Simulation summary

Compound & Space group & Case & Method & Calculated E$_g$ [eV] & measured \\
\hline
Ca2 Pb3 Sb2 Sn1 & P$\bar{4}$m2 & shear strain of +0.75% between the [110] and [001] directions & PBE & 0.00 & - \\
Lu1 N8 O6 Si6 Y3 & Cm & - & PBE & 2.83 & - \\
Ba2 Hf1 O6 Re1 & P4/mmm & shear strain of +2.25% between the [110] and [001] directions & PBE & 0.00 & - \\
Ba1 Ca1 Hf1 O6 Ti1 & I$\bar{4}$ & - & WC & 2.83 & - \\
Hf1 N2 Zr1 & P$\bar{6}$m2 & under biaxial strain of +1.6% in the (0001) plane, other dimensions fixed & PBE & 0.00 & - \\
Pb1 S2 Sn1 & - & 2D sheet, strained +1.5% along both in-plane axes & RPBE & 1.61 & - \\
Ag1 Se1 & C2/c & - & LDA & 0.00 & - \\
Ge1 O2 & C222$_1$ & - & PBE+U & 3.30 & Ge1 O2 (rutile, P42/mnm): band gap 4.68 eV (10 K, optical absorption) \\
In2 N4 Sc1 Y1 & P3m1 & +1.5% equibiaxial strain in (11$\bar{2}$0) & PBEsol & 0.79 & - \\
cubic CaTiO$_3$ & Pm$\bar{3}$m & - & WC & 1.88 & CaTiO3 (Pnma): band gap 3.2 eV (powder, 295 K, UV-vis absorption) \\
Al2 C3 Hf8 N3 & P3m1 & - & PBEsol & 0.00 & - \\
H7 Re1 Sr3 & P6$_3$/mmc & uniaxial strain ∥ [0001]: +3% & GLLB-SC & 2.36 & - \\
cubic SrTiO$_3$ & Pm$\bar{3}$m & pressurized to 3 GPa & GW (G0W0 from PBE) & 3.34 & SrTiO3 (Pm-3m) at ambient pressure: band gap 3.2 eV (bulk) \\
Pt1 S2 Se2 Zr1 & - & 2D sheet & GLLB-SC & 1.13 & - \\
Ba1 I1 K3 Se2 & P4/mmm & - & GW (G0W0 from PBE) & 2.07 & - \\
Ge1 Si1 & R$\bar{3}$m & +2% equibiaxial strain in (10$\bar{1}$0) & PBE & 0.15 & Si0.5Ge0.5 (alloy, amorphous): optical gap 1.43 eV (film, hydrogenated a-Si,Ge:H, about 50 at.% Ge, magnetron sputtered, Tauc plot) \\
In4P3As & Amm2 & - & HSE06@PBE & 1.02 & - \\
CuInO2 & P4mm & - & PBE+D3 & 0.00 & - \\
Ge3 O8 Sn1 & P2 & uniaxial strain ∥ [001]: +2% & PBEsol & 1.43 & - \\
cubic perovskite AlLaO$_3$ & - & - & HSE06 & 4.88 & AlLaO3 (perovskite): band gap 5.6 eV (d-state bandgap) \\
Cd1 N2 V1 & R$\bar{3}$m & - & PBEsol & 0.00 & - \\
Mg6 S1 Se4 Te1 & P3m1 & - & LDA & 1.29 & - \\
Al1 In1 N2 & R3m & pressurized to 6 GPa & GLLB-SC & 2.00 & Al0.5In0.5N (alloy, wurtzite, P63mc): optical gap 2.56 eV (film, sputtered on sapphire, degenerate n-type 10^20-10^21 cm-3, Burstein-Moss shifted) \\
Ge1 Pd6 Si2 & P$\bar{6}$ & pressurized to 9 GPa & r²SCAN & 0.00 & - \\